[r2SCAN+U fit to orders, Monte Carlo] PrMnO3 [Pnma]: T_C (energy-mapping method) = 431 K [expt.: Curie temperature 80 K (perovskite, off-stoichiometric, about 23% of Mn as Mn4+)]
[r²SCAN] ScReZn [No. 160]: D_calc = 9.67 g/cm^3, E_hull (compound itself excluded from the hull) = 54 meV per atom, cohesive energy E_c = 4.69 eV per atom, N(E_F) = 0.70 per eV per atom
[PBEsol+DMFT at 600 K with U = 5.8 eV] MnMoCl6 [No. 148], u: 5.8, double counting: following, kelvin: 600: magnetic-ion contribution to the states at the poorer edge of the DMFT gap (0 if there is no gap or a wide band sets it) = 0.0 %
[r2SCAN+U] NaV4O10 [No. 14]: ΔE_f = -2.36 eV per atom
[r²SCAN] Li2MnOSe [P42/mmc]: calculated band gap = 1.57 eV
[r²SCAN] Cs2SiSe3 [No. 12]: ΔE_f = -1.19 eV per atom
[r²SCAN] Li2MgTa2O7 [No. 8]: calculated band gap = 3.54 eV
[r2SCAN+rVV10] AgSiBO4 [R-3m]: ΔE_f = -2.23 eV per atom
[r²SCAN] K2BaWO5 [No. 44]: total magnetic moment per atom = 0.00 μ_B/atom
[r2SCAN+rVV10] CuAu2TaTe4 [No. 111]: D_calc = 8.40 g/cm^3, E_hull (compound itself excluded from the hull) = -2 meV per atom, cohesive energy E_c = 4.00 eV per atom
[r2SCAN+U] CuMnVO4 [Cmcm]: calculated band gap = 1.24 eV
[HSE06] cubic Cs2NaLaBr6: calculated smallest direct band-gap energy E_g,dir = 5.51 eV
[r2SCAN+rVV10] Pd2Se3S [P-3m1]: total magnetic moment per atom = 0.00 μ_B/atom
[r2SCAN+U] CoMn2F6 [No. 71]: total magnetic moment per atom = 0.78 μ_B/atom
[r²SCAN] LiAuO2 [No. 98]: rigidity modulus = 27 GPa, Young's modulus of elasticity = 75 GPa
[BEEF-vdW] ThNiSi [No. 109]: volume per atom = 19.6 Å³ per atom
[r2SCAN+rVV10] SrMgSnF6 [No. 31]: volume per atom = 14.8 Å³ per atom
[r²SCAN] HgAsO3 [No. 162]: D_calc = 6.84 g/cm^3, E_hull (compound itself excluded from the hull) = -24 meV per atom, cohesive energy E_c = 3.43 eV per atom
[HSE06] Cu4SnP10 [No. 160]: calculated band gap = 1.04 eV
[DD-r2SCANH with spin-orbit coupling] Rb2HgF4 [No. 139]: difference between the lowest direct and fundamental band gaps (E_dir − E_g) in DD-r2SCANH = 1.71 eV
[r2SCAN+rVV10] NaIrO3 [No. 148]: volume per atom = 12.3 Å³ per atom
[r²SCAN] CsNaCu6S4 [No. 63]: ΔE_f = -0.54 eV per atom
[HSEsol] LiSiP [No. 63]: D_calc = 2.09 g/cm^3, E_hull (compound itself excluded from the hull) = 103 meV per atom
[r2SCAN+U] UO2Cl2 [No. 74]: volume per atom = 35.7 Å³ per atom [expt.: UO2Cl2 (Pnma): volume 20.99 Å³/atom (diffraction)]